First-principles data

Q: What does GGA-PBE give for Cu2AlGaS4 (I-4) (remark: doubtful)?
A: The mean electronic relative permittivity is 7.629 and the long-wavelength refractive index (mean over directions) is 2.762.

Q: What does DFT-LDA give for rock-salt PbTe (Fm-3m) (remark: doubtful: it includes the strain energy of another functional's geometry)?
A: The formation energy is -0.36 eV per atom.
When it is measured, the formation enthalpy is -73.2 kJ/mol (B1, 298 K).

Task: estimate the DFT-LDA result for the diamond cubic Si (1 1 0) surface (Fd-3m) (H-terminated 3.8 Å slab).
Answer: electron affinity 3.17 eV

Q: What does GGA-PBEsol give for trigonal Cd6SeS2Te3 (P31m)?
A: The transverse speed of sound in a polycrystal is 1.594 km/s and the elastic Debye temperature is 172.4 K.

Q: What does HSE06@PBE give for a freestanding sheet of stibnite-type Bi2S3 (2L)?
A: The calculated band gap is 1.96 eV.
When bulk Bi2S3 (orthorhombic, Pnma) is measured, the band gap is 1.3 eV.

Q: What does GGA-PBEsol give for the neutral Al self-interstitial (Al_i) in hexagonal Al3InC3 (P-6m2) (28 atoms per supercell, pure elements as reference)?
A: The formation energy is -1.01 eV.

Task: estimate the HSE06@PBE result for the (11-20) surface of Al2O3 (R3m) (7.6 Å film).
Answer: calculated band gap 4.86 eV
In the lab, bulk Al2O3 (phase not stated) shows a band gap of 8.85 eV (perpendicular orientation).

Task: estimate the GGA-PBE result for a freestanding sheet of alpha-GeS (2L).
Answer: electron affinity 3.42 eV
Experiment gives GeS (Pnma) an electron affinity of 4.11 eV (photoemission ionisation energy minus band gap).

Q: What does r2SCAN+rVV10 give for a freestanding sheet of CdI2-type SnSe2 (1-layer)?
A: The electron affinity is 5.27 eV.
In experiments on SnSe2 (P-3m1), the electron affinity is 5.18 eV (n-type).

Task: estimate the BLYP result for P substituting for S in a sheet of Nb2CS2 (25% P).
Answer: density of states within about 0.4 eV of the Fermi level 0.360 states/eV per atom

Q: What does GGA-PBE give for the zinc-blende ZnSe (1 1 0) surface (4.0 Å slab)?
A: The ionization potential is 5.67 eV.
In the lab, it shows an ionisation energy of 6.82 eV ((110) face, photothreshold).

Q: What does GFN1-xTB (tight binding) give for clausthalite (PbSe)?
A: The volume is 26.0 Å³ per atom.
When PbSe (Fm-3m) is measured, the volume is 28.45 Å³/atom (120 K, diffraction).

Q: What does PW91 give for the (010) surface of WRuO4 (Cmmm) (6.8 Å film)?
A: The work function is 5.34 eV.

Q: What does GGA-PBEsol give for tetragonal VScCa2O6 (I4/m)?
A: The density is 3.984 g/cm³, the mean distance to the nearest neighbour is 1.996 Å, the lattice constant a is 5.380 Å, the lattice constant c is 7.837 Å and the mean distance from Ca to its 12 nearest neighbours is 2.734 Å.

Q: What does GGA-PBE give for triclinic Si3GeN4O2 (P1)?
A: The volume is 12.7 Å³ per atom.

Task: estimate the PBEsol+D3 result for the tetragonal SnP (1 1 0) surface (8.1 Å slab).
Answer: calculated band gap 0.00 eV